Within LDA, orthorhombic GeO (Cmc2₁) is found to have a V/N of 13.7 A^3/atom. Within MACE-MPA-0 (machine-learned potential), SnSi7 (P-43m) is found to have a softest optical mode frequency at q = 0 (negative if unstable) of 105.3 cm⁻¹. NaCl-type GdN (ε_biax = +1% in the (110) plane) was studied in r²SCAN+D3(BJ), where its max. atomic spin moment m_s equals 6.791 Bohr magnetons. Experimentally, GdN (Fm-3m) has an ordered moment of 7 μB (film, 79.4 nm, for Gd, SQUID saturation magnetisation). Within PBE, rhombohedral MnCdTe₂ (R3m) (ε = -2.25% along [112̄0], all other strain components zero) (remark: not the ground state) is found to have a net magnetic moment μ of 1.25 Bohr magnetons per atom. Within PBE, HfMoSe5 (Pm) (at 2.5 GPa) is found to have a near-Fermi-level density of states (DOS, window half-width ≈ 0.4 eV) of 0.417 states/eV per atom. monoclinic Ga₂In₄P₃As₃ (Cm) was studied in MACE-MPA-0 (machine-learned potential), where its softest optical mode frequency at q = 0 (negative if unstable) equals 48.66 cm⁻¹. BaSrO2 (Imma) (C2/m order) was studied in LDA, where its ΔH_f equals -2.92 eV atom⁻¹. tetragonal ordered HgSe₀.₂₅Te₀.₇₅ (P4̄m2) was studied in r²SCAN, where its ΔH_f equals -0.20 eV atom⁻¹. K3S2O (P3) (+1.6% biaxial strain in the (0001) plane) was studied in PBE (remark: doubtful), where its hole effective mass m_h* harmonically averaged over directions equals 3.602 m₀. Within r²SCAN, tetragonal Hf₂Rb₂O₅ (P4/mmm) (remark: doubtful: it includes the strain energy of another functional's geometry) is found to have a ΔH_f of -3.05 eV atom⁻¹. Within MACE-MPA-0 (machine-learned potential), trigonal Cd₆S₅Te (P3m1) (ε_biax = -1.5% in the (0001) plane) is found to have a V/N of 27.4 A^3/atom. Within PBE0@PBE, orthorhombic ordered In₀.₇₅Al₀.₂₅As (Pmm2) is found to have a calculated E_gap of 1.46 eV. Within r²SCAN, monoclinic ordered AlAs₀.₈₇₅Sb₀.₁₂₅ (Pm) (under uniaxial strain of -2.4% in the [010] direction) is found to have a V/N of 23.3 A^3/atom. orthorhombic Co₇Fe (Pmm2) was studied in PBE, where its calculated E_gap equals 0.00 eV. Within HSE06@PBE, SnO (Pmn21) (+0.5% biaxial strain in the (010) plane) is found to have a calculated E_gap of 2.01 eV. In experiments on unstrained SnO (P4/nmm), the band gap is 0.7 eV. Within revTPSS, trigonal V₂Sn₃S₂Se₈ (P3m1) is found to have a net magnetic moment μ of 0.15 Bohr magnetons per atom. Zr3Mo3C2N4 (P3m1) was studied in optB86b-vdW, where its near-Fermi-level density of states (DOS, window half-width ≈ 0.4 eV) equals 0.454 states/eV per atom. Within LDA, rhombohedral GaInAsSb (R3m) (ε_biax = +1% in the (0001) plane) is found to have a V/N of 28.2 A^3/atom. A two-dimensional crystal of BiSbSeTe₂ (in-plane uniaxial ε = +3.2%, ⊥ shortest lattice translation) was studied in RPBE+D3 (remark: doubtful), where its conduction band minimum below the vacuum level equals 4.61 eV. orthorhombic NbBiBa₂O₆ (Amm2) was studied in PBEsol, where its V/N equals 16.7 A^3/atom. trigonal CaLi₂SiO₄ (P3₁21) (lattice parameters set to Li₂SrSiO₄ values) was studied in PBE0@PBE, where its calculated E_gap equals 7.21 eV. orthorhombic K₂GeWF₁₂ (Cmmm) was studied in PET-MAD-S 1.6 (machine-learned potential), where its softest optical mode frequency at q = 0 (negative if unstable) equals -39.01 cm⁻¹. Within PBEsol, hexagonal BiRuZr (P6̄2m) (at 6 GPa) is found to have a volume strain ε_V of -3.445 %. Within EAM (force field), tetragonal Al₁₀CuPt₄ (I4/mmm) (ε = +2.4% along [110], all other strain components zero) is found to have a strain energy of 3.004 meV atom⁻¹ and a longitudinal stress in uniaxial tension (+) or compression (−) of 2.142 GPa. Within PBEsol, rhombohedral ordered Sn₀.₅Si₀.₅C (R3m) is found to have a V/N of 13.1 A^3/atom. Within PBE, orthorhombic Co₂CdO₄ (Pmmn) is found to have a ΔH_f of -1.02 eV atom⁻¹. orthorhombic ordered RuCl₂.₅Br₀.₅ (Amm2) was studied in PBE+D3(BJ), where its V/N equals 23.1 A^3/atom. Within MACE-MPA-0+D3(BJ) (machine-learned potential), orthorhombic Al₂GeO₅ (Pnma) is found to have a ΔH_f of -2.72 eV atom⁻¹. MgSiO3 (R32) was studied in r²SCAN (remark: without LO-TO splitting), where its maximum zone-center phonon frequency (no LO-TO splitting) equals 843 cm⁻¹. In the lab, MgSiO3 (R-3) shows a highest zone-centre phonon of 802 cm⁻¹ (powder, 293 K, Raman spectroscopy). A sheet of CaCdCl4 was studied in PBE+D3(BJ), where its valence band maximum below the vacuum level equals 8.26 eV. orthorhombic In₃PAs₂ (Imm2) was studied in PBE, where its V/N equals 28.3 A^3/atom. Within HSE06@PBE, Ge3SiO8 (P2/m) (+1.6% uniaxial strain along [001]) is found to have a calculated smallest direct gap of 3.641 eV.